Task: estimate the TM result for Cs2KNiF6 in Fm-3m.
Answer: volume 17.4 Å³ per atom

Task: estimate the HSE06+D3(BJ) result for C10H4Br2N4S4 in No. 14 (under 4 GPa).
Answer: volume 12.5 Å³ per atom
Experimentally, C10H4Br2N4S4 (P21/c) at ambient pressure has a volume of 15.41 Å³/atom (296 K, diffraction).